Computed values

formula & space group & system & theory & computed minimum direct energy gap [eV] & experiment \\
\hline
tetragonal Ga$_{4}$NPAs$_{2}$ & I$\bar{4}$, tetragonal & (001)-plane biaxial strain: -1% & HSE06@PBE & 1.305 & - \\
MgZnS2 & Cm & +2.4% biaxial strain in the (001) plane, other dimensions held & HSE06@PBE & 3.619 & - \\
monoclinic Cd$_{3}$ZnS$_{4}$ & Cm, monoclinic & - & HSE06@PBE & 2.292 & - \\
rhombohedral CdZnS$_{2}$ & R3m, rhombohedral & at the lattice parameters of CdZnSe$_{2}$ & HSE06@PBE & 1.805 & - \\
BO$_{2}$N & - & two-dimensional (2D) nanosheet & LDA & 0.265 & - \\
trigonal MgZnO$_{2}$ & P3m1, trigonal & - & PBE0 & 4.224 & MgZnO2 (alloy, P63mc): band gap = 4.5 eV (film) \\
rhombohedral Y$_{2}$GaInN$_{4}$ & R3m, rhombohedral & - & LAK & 1.917 & - \\
tetragonal GeSi$_{2}$N$_{4}$ & I$\bar{4}$2d, tetragonal & - & GGA-PBEsol & 3.209 & - \\
2H-SiGe & - & (0001)-plane biaxial strain: +2.4% & HSE & 0.657 & - \\
AlGaAs2 & P3m1 & on the lattice of AlGaP2 & LDA & 1.282 & - \\
NaMnAs & P4/nmm & +1.2% biaxial strain in the (110) plane & GGA-PBE & 0.418 & - \\
cubic In$_{6}$PtGe$_{2}$O$_{9}$ & Fm$\bar{3}$m, cubic & - & HSE06@PBE & 2.358 & - \\